Task: estimate the HSEsol result for the (001) surface of TaPt2 (space group I4/mmm) (4.2 Å film) (remark: doubtful: it includes the strain energy of another functional's geometry).
Answer: surface energy σ 2.9 J/m²

Q: What does DFT-HSE06 give for a (100) film of AlB2P2As (about 9 Å thick (on the ordered crystal's own axes))?
A: The calculated band gap is 0.0 eV.

Task: estimate the DFT-r2SCAN result for scheelite LuPO4.
Answer: ΔHf -3.2 eV/atom
In experiments on LuPO4 (I41/amd), the formation enthalpy is -1956 kJ/mol, or -3.378 eV/atom (powder, 298.15 K, oxide-melt solution calorimetry).

Task: estimate the DFT-PBEsol result for a (010)-oriented surface of double perovskite La2ZnPtO6 (8.6 Å slab).
Answer: ionization energy 5.1 eV

Task: estimate the HSE12s result for a neutral missing aluminum atom (V_Al) in SrZn2AlSi (space group No. 107) (25-atom simulation cell).
Answer: N(E) within ~0.4 eV of EF 0.282 states/eV per atom

Q: What does DFT-PBEsol give for ordered PbSnSe0.25S1.25Te0.5 (space group No. 42)?
A: The mean atomic volume is 27 Å3/atom.

Task: estimate the DFT-HSE06 result for the (100) surface of CuFeSb (space group P4/nmm) (3.8 Å film).
Answer: electron work function 4.6 eV

Q: What does DFT-HSE06 give for a neutral gold-on-lanthanum antisite (Au_La) (site 1 of 3) in La5Rh2Au (space group No. 69) (32-atom simulation cell)?
A: The N(E) within ~0.4 eV of EF is 0.765 states/eV per atom.

Task: estimate the DFT-r2SCAN result for a (11-20)-oriented surface of ZnO (space group No. 160) (8.1 Å slab).
Answer: ionization energy 6.1 eV
In experiments on ZnO (P63mc), the ionisation energy is 7.82 eV (photoemission threshold).

Q: What does DFT-HSE06 give for a (10-10)-oriented surface of Sc2InN (space group No. 194) (8.4 Å slab)?
A: The N(E) within ~0.2 eV of EF is 0.584 states/eV per atom.

Q: What does DFT-HSE06 give for a (11-20)-oriented surface of BaLaPd2P2 (space group No. 164) (10.5 Å slab)?
A: The electron work function is 3.5 eV.

Q: What does PET-MAD-S 1.6 (machine-learned potential) give for a neutral Sn vacancy in Mg5Sn2 (space group C2/c) (28-atom cell, Mg-rich)?
A: The E_f is 1.0 eV.

Task: estimate the r2SCAN+rVV10 result for the (100) surface of MnAuO3 (space group P21/m) (4.4 Å film) (remark: not the ground state).
Answer: ionization energy 6.6 eV

Task: estimate the r2SCAN+D3(BJ)-ATM+SOC result for the (100) surface of Sc5AsSe5 (space group C2/m) (11.4 Å film).
Answer: N(E) within ~0.2 eV of EF 0.533 states/eV per atom

Q: What does vdW-DF-C09 give for germanium substituting for indium (Ge_In) in MgTiPdIn (space group No. 99) (substitution level 1/8)?
A: The N(E) within ~0.4 eV of EF is 0.781 states/eV per atom.

Q: What does DFT (LDA) give for a (10-10)-oriented surface of V2W (space group No. 164) (7.3 Å slab)?
A: The N(E) within ~0.2 eV of EF is 1.301 states/eV per atom.

Q: What does PET-MAD-S 1.6 (machine-learned potential) give for a (001)-oriented surface of ScPtIn2 (space group No. 63) (7.6 Å slab)?
A: The surface energy σ is 1.2 J/m².

Task: estimate the r2SCAN+rVV10 result for germanium substituting for bismuth (Ge_Bi) in BaCuBi (space group No. 194) (substitution level 1/8).
Answer: energy of substitution 0.7 eV

Q: What does PBEsol+D3(BJ) give for a neutral In interstitial in In2Al2P3As (space group Fmm2) (32-atom cell, from the pure elements) (remark: doubtful: it includes the strain energy of another functional's geometry)?
A: The E_f is 3.5 eV.

Q: What does WC give for the (0001) surface of Ba3CrN3 (space group P63/m) (5.4 Å film)?
A: The EA is 0.3 eV.

Task: estimate the r2SCAN+rVV10 result for CoRhTe2Br2 (space group No. 6).
Answer: mean atomic volume 24 Å3/atom

Q: What does rev-vdW-DF2 give for phosphorus substituting for selenium (P_Se) in Ag3NO3Se (space group No. 161) (substitution level 1/4) (remark: doubtful: it includes the strain energy of another functional's geometry)?
A: The energy of substitution is -5.2 eV.

Task: estimate the EAM (force field) result for TaWAu (space group No. 129) (remark: doubtful: it relaxed to a cell whose proportions differ from the given one's by over 8%; without LO-TO splitting).
Answer: ω_max(Γ) 162 1/cm

Q: What does SevenNet-l3i5 (machine-learned potential) give for Pb4Cd3Te3Se4 (space group Cm)?
A: The mean atomic volume is 30 Å3/atom.

Task: estimate the DFT-PBEsol result for a (10-10)-oriented surface of In6N3PAs2 (space group No. 157) (11.5 Å slab).
Answer: surface energy σ 0.2 J/m²

Q: What does DFT-r2SCAN give for Co2HfSi2 (space group No. 139)?
A: The a-axis length is 3.699 Å and the unit-cell edge length c is 9.550 Å.

Q: What does DFT-HSE06 give for a neutral missing oxygen atom (V_O) (next to 2 Be) in Cs2BeO2 (space group No. 12) (30-atom simulation cell)?
A: The calculated max. energy gap near EF is 2.340 eV and the calculated highest occupied to lowest unoccupied eigenvalue gap is 1.600 eV.

Q: What does SG4 give for a (010)-oriented surface of VW2GeSi5 (space group No. 42) (20.4 Å slab) (remark: doubtful: it includes the strain energy of another functional's geometry)?
A: The surface energy σ is 2.7 J/m².

Q: What does optB88-vdW give for gold substituting for ruthenium (Au_Ru) in Sc4RuZnGa2 (space group No. 166) (substitution level 1/4) (remark: doubtful: it includes the strain energy of another functional's geometry)?
A: The energy of substitution is -0.4 eV.

Q: What does SevenNet-l3i5 (machine-learned potential) give for Cr23C6 (space group No. 225)?
A: The ΔHf is -0.2 eV/atom.
In experiments on it, the formation enthalpy is -87.2 kcal/mol (298 K).

Task: estimate the DFT-PBEsol result for a (11-20)-oriented surface of β-USi2 (space group No. 191) (8.0 Å slab).
Answer: electron work function 3.8 eV
Measurements on USi2 (phase not stated) find a work function of 3 eV (thermionic emission).

Task: estimate the DFT-PBEsol result for cadmium substituting for thallium (Cd_Tl) (10-fold site) in Sr5Tl3 (space group No. 69) (substitution level 1/12).
Answer: N(E) within ~0.4 eV of EF 1.089 states/eV per atom